crystal	space group	lab value	method	remark	result
KPd2Tl	P63/mmc, #194	-	DFT (r2SCAN)	-	ΔEf -0.20 eV per atom
Ba3Fe2F10	I4/mmm	-	DFT (r2SCAN)	-	V/N 15.6 Å³/atom
AgIrP2Se6	P-31c	-	r²SCAN+rVV10	-	theoretical VBM–CBM gap 0.89 eV
CrLiO6V	P1, #1	-	r²SCAN+U	-	ΔEf -2.00 eV per atom
AsCaK	P4/nmm, #129	-	hybrid DFT (HSE06)	-	ΔEf -0.94 eV per atom
SbScTe	P4/nmm, #129	-	PBEsol, at 300 K with vibrations	-	PBEsol volume at 300 K including vibrational effects 24.83 Å³/atom
Tl5Tm2Bi3Te10	C2/m	-	hybrid DFT (HSE06)	4f levels left out	theoretical VBM–CBM gap 0.92 eV
O2Se	Pbcm, #57	-	r²SCAN+rVV10	-	B0 31 GPa
C6F9PSb2	Pm, #6	-	r²SCAN+rVV10	-	ΔEf -1.64 eV per atom
Cs3S4Ta	I-43m, #217	-	hybrid DFT (HSE06)	-	theoretical VBM–CBM gap 3.68 eV
CoCsI4Na	P21, #4	-	r²SCAN+rVV10	-	net magnetic moment μ 0.00 Bohr magnetons per atom
Mn2ThO6	P-31m	-	DFT (r2SCAN)	-	theoretical VBM–CBM gap 2.61 eV
BiBrMgO2	P4mm, #99	-	r²SCAN+rVV10	-	V/N 18.9 Å³/atom
Pb3Pa2O8	I4/mmm	-	hybrid DFT (HSE06)	-	theoretical Eg^dir 3.13 eV
alpha-NaO3V	-	NaO3V (Cc): volume 13.74 Å³/atom (diffraction)	DFT (PBE)	-	V/N 14.9 Å³/atom
Ir3V	I4/mmm, #139	-	DFT (PBE)	-	modulus of rigidity 198.6 GPa; elastic modulus (E) 493 GPa
Ca2N3P	Cmc21, #36	-	hybrid DFT (HSE06)	-	theoretical Eg^dir 3.87 eV
Cl2Tl	I41/a, #88	-	r²SCAN+rVV10	-	net magnetic moment μ 0.00 Bohr magnetons per atom
BiHgK	P63/mmc, #194	-	DFT (r2SCAN)	-	net magnetic moment μ 0.00 Bohr magnetons per atom
Al2BMnO6	P21, #4	-	r²SCAN+U	-	net magnetic moment μ 0.00 Bohr magnetons per atom
Cr2F6Li	C2/c, #15	-	DFT (r2SCAN)	-	ΔEf -3.00 eV per atom
BLaPt4	P6/mmm, #191	-	DFT (r2SCAN)	-	ΔEf -0.89 eV per atom
TlOH	R-3m	TlOH (phase not stated): density 7.44 g/cm³ (298 K)	rev-vdW-DF2	-	calculated density 6.71 g cm⁻³; energy relative to the most stable decomposition products 42 meV atom⁻¹
MoO6Pb2Zn	Cm, #8	-	r²SCAN+rVV10	-	net magnetic moment μ 0.00 Bohr magnetons per atom